{"compound": "TiAlO3", "space_group": "R-3", "method": "r²SCAN", "total magnetic moment per atom [μB per atom]": 0.2}
{"compound": "CoNi3Al2", "space_group": "P2/m", "method": "PBEsol+SOC", "total magnetic moment per atom [μB per atom]": 0.3}
{"compound": "CrSn2", "space_group": "P6222", "method": "AM05", "remark": "not the ground state", "total magnetic moment per atom [μB per atom]": 1.2}
{"compound": "quaternary Heusler CrFeCoGa", "space_group": "F-43m", "method": "MGGAC", "remark": "doubtful: the cells may be in different spin or electronic states, so their differences needn't come from the stated change", "total magnetic moment per atom [μB per atom]": 1.0, "experimental value": "saturation moment per atom = 0.5175 μB (cubic quaternary Heusler, LiMgPdSn type, 8 K, magnetisation isotherm)"}
{"compound": "Hf6Nb2VIn3", "space_group": "Cmmm", "method": "HSE06", "total magnetic moment per atom [μB per atom]": 0.2}
{"compound": "CsNdS2", "space_group": "P63/mmc", "system": "3 GPa", "method": "PBEsol", "total magnetic moment per atom [μB per atom]": 0.8}
{"compound": "FeInF6", "space_group": "R-3", "method": "LDA+U", "remark": "not the ground state", "total magnetic moment per atom [μB per atom]": 0.6}
{"compound": "InFeB2O6", "space_group": "R-3", "system": "+2% uniaxial strain along [11-20], other dimensions held", "method": "TASK", "remark": "not the ground state", "total magnetic moment per atom [μB per atom]": 0.5}
{"compound": "Ti3MnFe2", "space_group": "P4/mmm", "system": "8 GPa", "method": "LDA", "total magnetic moment per atom [μB per atom]": 0.0}
{"compound": "Sr2AlFeO6", "space_group": "Fm-3m", "method": "PBEsol+SOC", "remark": "not the ground state", "total magnetic moment per atom [μB per atom]": 0.3}
{"compound": "Fe2Ni2In", "space_group": "R-3m", "method": "HSE12s", "total magnetic moment per atom [μB per atom]": 1.8}
{"compound": "Rb2CrCl4", "space_group": "I4/mmm", "method": "r²SCAN", "total magnetic moment per atom [μB per atom]": 0.6}